Simulation summary

Within PET-OMat-S (machine-learned potential), a neutral P-on-Ga antisite in Al3GaP4 (P-43m) (32-atom cell, from the pure elements) is found to have a defect formation enthalpy ΔHf of 2.44 eV. Si5Sn (P21/m) was studied in PET-MAD-S 1.6 (machine-learned potential), where its average volume per atom equals 22.3 Å³/atom. Within DFT (LDA), an ordered Cd0.2Zn0.8S(11-20) slab (R3m) (3.8 Å film) is found to have a theoretical Eg (direct) of 3.030 eV. Experiment gives Cd0.2Zn0.8S (alloy, F-43m) a band gap of 3.25 eV (film, 190 nm, optical absorption). The (100) surface of Li3AgCl3Br (I4mm) (10.3 Å film) was studied in DFT-PBE, where its valence band maximum below the vacuum level equals 5.89 eV. Within DFT-PBEsol, a MoPt2(001) slab (Immm) (4.1 Å film) is found to have a density of states within about 0.2 eV of the Fermi energy of 1.881 states/eV per atom. The (110) surface of Ni (Fm-3m) (11.2 Å film) was studied in DFT-PBE, where its ⟨dNN⟩ equals 2.429 Å, its z_max − z_min of the slab's atomic positions equals 9.759 Å and its smallest interatomic separation equals 2.392 Å. Within DFT-PBEsol, Sb substituting for W in WMoN2 (P63/mmc) (25% Sb) is found to have a density of states within about 0.4 eV of the Fermi energy of 0.381 states/eV per atom. Ga substituting for Fe (4-fold site) in Fe3O4 (I41/amd) (1 in 12) was studied in RPBE (remark: not the ground state), where its density of states within about 0.4 eV of the Fermi energy equals 0.757 states/eV per atom, its spin polarisation near the Fermi level equals -46.14 %, its net spin magnetisation per cell equals 50.84 μ_B and its largest local magnetic moment (spin contribution) equals 3.850 μ_B.